Computed values

Q: What does SevenNet-l3i5 (machine-learned potential) give for Rb2SrPb2Se4 (C2/m, monoclinic)?
A: The bulk modulus is 16 GPa.

Measurements on unstrained CaWO4 (I41/a) find a volume of 13.02 Å³/atom (298 K, diffraction).
Q: What does PET-MAD-S 1.6 (machine-learned potential) give for calcium tungsten oxide (CaWO4) (P2/c, monoclinic) (under biaxial strain of +0.8% in the (100) plane)?
A: The volume is 12.7 Å³ per atom.

Task: estimate the PBEsol result for ordered Al0.5In0.5O (I4mm, tetragonal).
Answer: volume 15.0 Å³ per atom

Task: estimate the PBEsol result for La2Cr2O3Te2 (I4/mmm, tetragonal) (remark: not the ground state).
Answer: density of states within about 0.2 eV of the Fermi level 0.540 states/eV per atom, spin polarisation near the Fermi level 15.80 %, shear modulus (Hill average) 34.20 GPa, Young's modulus (Hill average) 85.76 GPa, elastic constant C11 103.7 GPa and elastic constant C12 37.03 GPa

Q: What does HISS give for Ti2Tl (I4/mmm, tetragonal)?
A: The lowest optical phonon at the zone centre (negative if imaginary) is 156.9 cm⁻¹.

Q: What does SCAN give for HfWSe2Te2 (P3m1, trigonal) (remark: doubtful: it includes the strain energy of another functional's geometry)?
A: The energy of formation is -0.56 eV per atom.

Task: estimate the EAM (force field) result for Ag8Al (I4/mmm).
Answer: volume 17.0 Å³ per atom

Q: What does LDA give for LaAuSi2 (R-3m, rhombohedral)?
A: The density of states within about 0.2 eV of the Fermi level is 0.208 states/eV per atom and the mean Fermi velocity is 4.580 10⁵ m/s.

Q: What does HLE17 give for BaSr2Al4O9 (R-3m, rhombohedral) (remark: doubtful)?
A: The hole mass (harmonic mean over directions) is 1.485 m_e.

Q: What does PET-OMAD-S (machine-learned potential) give for BaAg2SiSe4 (I-42m, tetragonal)?
A: The energy of formation is -0.76 eV per atom.

Task: estimate the rSCAN result for double perovskite Ba2MgWO6 (Fm-3m).
Answer: theoretical smallest direct gap 3.382 eV

Q: What does PBEsol give for Zr3Pt3Ge2C (I-4m2)?
A: The bulk modulus is 161 GPa.

Q: What does HSE06+D3(BJ) give for Pt3TeSSe4 (P3m1, trigonal) (under biaxial strain of +2% in the (0001) plane)?
A: The density of states within about 0.2 eV of the Fermi level is 0.219 states/eV per atom, the energy relative to the unstrained cell is 10.28 meV/atom and the mean in-plane stress, positive in tension is 4.251 GPa.

Task: estimate the TASK result for NaY2AgSe4 (P2/m) (at 3 GPa).
Answer: theoretical band gap 2.42 eV

Q: What does MN15-L give for Pb5S2Se2Te (R3m)?
A: The theoretical band gap is 0.69 eV.

Q: What does PET-MAD-S 1.6 (machine-learned potential) give for Si (Ia-3) (+1% biaxial strain in the (111) plane)?
A: The energy relative to the unstrained cell is 2.290 meV/atom and the mean in-plane stress, positive in tension is 1.918 GPa.

Q: What does r2SCAN give for BaAuSn (P63/mmc, hexagonal) (under biaxial strain of +0.75% in the (11-20) plane)?
A: The lowest optical phonon at the zone centre (negative if imaginary) is 37.19 cm⁻¹.

Task: estimate the HSE06 result for CaGa2P2O7 (R32, rhombohedral).
Answer: energy of formation -2.09 eV per atom

Q: What does HSE06 give for ordered SrS0.5Se0.5 (P4/mmm, tetragonal)?
A: The theoretical smallest direct gap is 3.262 eV.

Task: estimate the WC result for Ta3W2Cu (P4/mmm, tetragonal).
Answer: density of states within about 0.2 eV of the Fermi level 0.945 states/eV per atom

Q: What does r2SCAN+SOC give for Rh2SbAsSe2 (P21, monoclinic)?
A: The theoretical band gap is 0.68 eV.

Q: What does PBEsol give for SnGe4S2Te3 (Cm)?
A: The lowest optical phonon at the zone centre (negative if imaginary) is 16.37 cm⁻¹.

Task: estimate the PET-OMat-S (machine-learned potential) result for HfZr2Cu (P4/mmm, tetragonal) (+1.6% biaxial (001) strain at constant perpendicular cell length) (remark: without LO-TO splitting).
Answer: top optical phonon 165 cm⁻¹

Task: estimate the PBEsol result for Zn2InNO2 (Cmc21, orthorhombic).
Answer: theoretical band gap 0.27 eV